Benchmark for C8H12I2Se (C2/c)

Volume
- calculated, r2SCAN+rVV10: 11.44 Å³/atom
- measured: 11.67 Å³/atom (143 K, diffraction)